C8H9N3O3 (P21): calculated and measured properties

### Volume
| source | value | notes |
|---|---|---|
| r2SCAN+rVV10 | 8.98 Å³/atom | calculated |
| experiment | 9.60 Å³/atom | 173 K, diffraction |